Cr3Si in Pm-3n
functional: LAK
μ_spin(Cr): 2.16 μB

chromium difluoride in P21/c
functional: PBE+D3
remark: D3 may have made this false
μ_spin(Cr): 3.00 μB
measured: ordered moment = 3.96 μB (distorted rutile, for Cr)

Cr3B4 in Immm
functional: r2SCAN+rVV10
μ_spin(Cr): 1.52 μB

chromium monosulfide in C2/c
functional: HSE06
μ_spin(Cr): 3.41 μB
measured: ordered moment = 3.4 μB (for Cr, 77 K)

Cr3C2 in Pnma
functional: PBE
μ_spin(Cr): 0.00 μB
μ_spin(C): 0.00 μB

rock-salt chromium mononitride
functional: PBE+U
μ_spin(Cr): 2.50 μB
measured: ordered moment = 2.4 μB (for Cr, in the orthorhombic phase below the Néel point, by neutron diffraction)

chromium monoboride in Cmcm
functional: RPBE
μ_spin(Cr): 0.00 μB

spinel mercury chromium selenide
functional: PBEsol
μ_spin(Cr): 2.78 μB
measured: ordered moment = 3 μB (for Cr, 2 K, saturation magnetization per Cr ion)

spinel ZnCr2Se4
functional: LAK
μ_spin(Cr): 2.96 μB
measured: ordered moment = 3 μB (for Cr, 4.2 K)

yttrium chromate(V) in I41/amd
functional: LDA
μ_spin(Cr): 0.67 μB

chromium diantimonide in Pnnm
functional: LAK
μ_spin(Cr): 3.32 μB
measured: ordered moment = 1.94 μB (marcasite/loellingite type, for Cr, 4 K, neutron diffraction)

Cr2O3 in R-3c
functional: rev-vdW-DF2
μ_spin(Cr): 2.19 μB
measured: ordered moment = 2.48 μB (for Cr, by spherical neutron polarimetry)

spinel cadmium chromium sulfide
functional: vdW-DF3-opt2
μ_spin(Cr): 2.70 μB
measured: ordered moment = 3 μB (normal cubic spinel, single crystal, for Cr, 2 K, SQUID magnetometry)

rhombohedral chromium(III) bromide
functional: r2SCANh
μ_spin(Cr): 2.90 μB
measured: ordered moment = 2.74 μB (rhombohedral layered, for Cr, 6 K, neutron powder diffraction)

Ca3Cr2Si3O12 garnet
functional: r2SCANh
μ_spin(Cr): 2.46 μB

Cr5Ge3 in I4/mcm
functional: revTPSS
μ_spin(Cr): 1.81 μB

spinel zinc thiochromite
functional: r2SCAN0
μ_spin(Cr): 2.86 μB

orthorhombic heptachromium tricarbide
functional: PBE
μ_spin(Cr): 0.00 μB

A15 Cr3Ir
functional: AM05
μ_spin(Cr): 0.00 μB

spinel cadmium chromite
functional: HSE06
μ_spin(Cr): 2.49 μB

Sr3Cr2O8 in R-3m
functional: r2SCAN+rVV10
μ_spin(Cr): 0.75 μB

spinel zinc chromite
functional: r2SCANh
μ_spin(Cr): 2.44 μB

MAX-phase chromium aluminum carbide
functional: optB86b-vdW
μ_spin(Cr): 0.47 μB
μ_spin(C): 0.02 μB

chromium gallium carbide in P63/mmc
functional: AM05
μ_spin(Cr): 0.00 μB